DFT results

- Ba2BiTaO6 in R-3, rhombohedral, lanthanum at the tantalum position, 1 out of 4: r2SCAN+D3(BJ)-ATM computed maximum gap around the Fermi energy 1.946 eV, computed ε(lowest unoccupied) − ε(highest occupied) 0.000 eV; vs lab value: Ba2BiTaO6 (R-3): band gap 3.2 eV (film, 40 nm, optical absorption)
- gamma-InSe in R3m: BEEF-vdW computed maximum gap around the Fermi energy 0.470 eV, computed ε(lowest unoccupied) − ε(highest occupied) 0.470 eV; vs lab value: band gap 1.26 eV (γ, single crystal, 300 K, direct)
- Cs2CaCd2Te4 in P-1, Rb substituting for Cs, 1 in 8: HSE06 computed maximum gap around the Fermi energy 2.339 eV, computed ε(lowest unoccupied) − ε(highest occupied) 2.339 eV
- Cu3NbS2Te2 in Cmm2: LDA computed maximum gap around the Fermi energy 0.995 eV, computed ε(lowest unoccupied) − ε(highest occupied) 0.995 eV